rock-salt EuTe [Fm$\bar{3}$m, #225] / HSEsol (remark: without LO-TO splitting) / highest zone-center phonon 107 cm-1 [experimental value: EuTe (Fm-3m): highest zone-centre phonon 110 cm⁻¹ (at 5 K, by far-infrared transmission, on a film)]